DFT-PBEsol predicts that Y3ScCu4 (space group Im-3m) (+0.5% biaxial strain in the (111) plane) has an atomic volume of 19 A^3/atom.
SevenNet-l3i5 (machine-learned potential) gives orthorhombic hafnium vanadium titanium oxide (HfVTi2O8) (space group #65) an atomic volume of 11 A^3/atom.
GFN1-xTB (tight binding) gives Mo2S3 (space group P21/m) (+2.4% biaxial strain in the (100) plane) (remark: doubtful: it relaxed to a cell whose proportions differ from the given one's by over 8%) an atomic volume of 19 A^3/atom. When unstrained Mo2S3 (P21/m) is measured, the volume is 16.48 Å³/atom (diffraction).
GFN1-xTB (tight binding) gives hexagonal BAs (space group #194) an atomic volume of 17 A^3/atom. Experimentally, BAs (F-43m) has a volume of 13.63 Å³/atom (diffraction).
r2SCAN+D3(BJ)-ATM predicts that CO2 (space group P42/mnm) (at 9 GPa) has an atomic volume of 8 A^3/atom. When CO2 (Pa-3) at ambient pressure is measured, the volume is 14.82 Å³/atom (150 K, diffraction).
PET-OMAD-S (machine-learned potential) predicts that InAlAsSb (space group R3m) (-1% uniaxial strain along [0001]) has an atomic volume of 28 A^3/atom.
DFT-PBEsol gives BaMgAsF (space group P4/nmm) an atomic volume of 23 A^3/atom.
GFN1-xTB (tight binding) gives tetragonal cobalt nickel silicide (Co3Ni2Si10) (space group #139) (-2.4% biaxial strain in the (110) plane) an atomic volume of 14 A^3/atom.
SevenNet-l3i5 (machine-learned potential) gives InAlGe (space group P63/mmc) (at 2 GPa) an atomic volume of 22 A^3/atom.
DFT-PBE gives wurtzite InP (space group P63mc) an atomic volume of 26 A^3/atom. As measured, InP (F-43m) has a volume of 25.27 Å³/atom (diffraction).
PET-OMat-S (machine-learned potential) predicts that rhombohedral Sb (space group #166) (-0.75% biaxial strain in the (10-10) plane) has an atomic volume of 32 A^3/atom. Experiment gives unstrained Sb (R-3m) a volume of 29.96 Å³/atom (4 K, diffraction).
PBE+D3(BJ) predicts that B2 MgLa (-1% biaxial strain in the (001) plane) has an atomic volume of 29 A^3/atom. When unstrained MgLa (Pm-3m) is measured, the volume is 31.05 Å³/atom (diffraction).
DFT-PBE gives orthorhombic titanium silicide (TiSi2) (space group #71) an atomic volume of 14 A^3/atom. When TiSi2 (Fddd) is measured, the volume is 14.14 Å³/atom (diffraction).
r2SCAN+SOC predicts that WCrGe2Si2 (space group Amm2) (+3% biaxial strain in the (001) plane) has an atomic volume of 14 A^3/atom.
SevenNet-l3i5 (machine-learned potential) predicts that Au2CuGe3 (space group P-3m1) has an atomic volume of 19 A^3/atom.
MACE-MPA-0 (machine-learned potential) predicts that O3-NaNiO2 (space group #166) has an atomic volume of 10 A^3/atom. Experiment gives NaNiO2 (C2/m) a volume of 9.98 Å³/atom (diffraction).
PET-OMAD-S (machine-learned potential) predicts that monoclinic Hf3CN2 (space group #11) has an atomic volume of 12 A^3/atom.
PBE+U gives monoclinic potassium copper cobalt oxide (K8Cu3Co2O10) (space group #8) an atomic volume of 18 A^3/atom.
PET-OMAD-S+D3(BJ) (machine-learned potential) gives trigonal Te (remark: doubtful) an atomic volume of 30 A^3/atom. When it is measured, the volume is 34.00 Å³/atom (diffraction).
CHGNet 0.3.0 (machine-learned potential) gives face-centered cubic Au an atomic volume of 18 A^3/atom. In experiments on it, the volume is 16.88 Å³/atom (293 K, diffraction).
DFT-PBEsol gives rhombohedral lead titanium nitride (PbTiN2) (space group #166) an atomic volume of 13 A^3/atom.
DFT-PBEsol predicts that tetragonal W-Mo compound W7Mo (space group #115) (+2% uniaxial strain along [110]) has an atomic volume of 16 A^3/atom.
SevenNet-l3i5 (machine-learned potential) predicts that anti-Ruddlesden–Popper Ba4As2O (space group I4/mmm) (+0.8% biaxial strain in the (100) plane) has an atomic volume of 34 A^3/atom.
RPBE predicts that cubic BaZrO3 (space group Pm-3m) (-3% biaxial strain in the (001) plane) has an atomic volume of 15 A^3/atom. Measurements on unstrained BaZrO3 (Pm-3m) find a volume of 14.73 Å³/atom (diffraction).